Simulation summary

r2SCAN predicts that ScGeO (space group P4/nmm, #129) has an E$_f$ of -2.3 eV/atom.

r2SCAN predicts that LaAgF$_4$ (space group P4/mmm, #123) has a density ρ of 5.61 g/cm3, an energy above the convex hull of competing phases of 58 meV atom⁻¹ and an energy of cohesion of 5.05 eV/atom.

r2SCAN predicts that Cd$_3$BeSe$_4$ (space group P$\bar{4}$3m, #215) has a density ρ of 5.40 g/cm3, an energy above the convex hull of competing phases of 41 meV atom⁻¹ and an energy of cohesion of 2.91 eV/atom.

HSE06 gives AgMg$_2$GaTe$_4$ (space group I$\bar{4}$2m, #121) a birefringence at 248 nm from the HSE06 band structure of 0.018 and a HSE06 refractive index at 248 nm of 3.10.

Experimentally, Tm3Sb (P42/n) has a volume of 27.97 Å³/atom (273 K, diffraction). r2SCAN gives Tm$_3$Sb (space group P4$_2$/n, #86) a volume of 28 Å³/atom.

r2SCAN gives CaMg4Ir (space group Cmcm) an E$_f$ of -0.2 eV/atom.

r2SCAN predicts that LiIr (space group P-6m2) has a net magnetic moment μ of 0.0 μB/atom.

HSE06 gives Sc$_4$C$_3$ (space group I$\bar{4}$3d, #220) a calculated E$_g$^dir of 0.97 eV.

phonons alone in r2SCAN, at 300 K gives Sc2PS (space group R-3m) (spin-orbit: if heavy) an intrinsic (phonon-limited) resistivity ρ at 300 K of 14.86 μΩ cm and an electronic mean free path ℓ at T = 300 K from r²SCAN, with any spin–orbit coupling correction included of 9.5 nm.

phonons at Γ and the response to a field (r2SCAN) gives Ga3AlN4 (space group Pm) a low-frequency dielectric constant used as input to AMSET of 9.4 and an effective polar-optical-phonon (POP) energy of 95 meV.

Meep, on r2SCAN+rVV10 predicts that Cu2ZnSnTe3Se (space group Cm) has a WGP extinction ratio at λ = 365 nm of 23.8 dB and a transmittance of the wire-grid polarizer at 365 nm of 68 %.

Experiment gives BiOCl (P4/nmm) a formation enthalpy of -365.3 kJ/mol (E0_1 type, 298 K). HSE06+D3 gives tetragonal BiOCl (space group P4/nmm, #129) an E$_f$ of -1.4 eV/atom.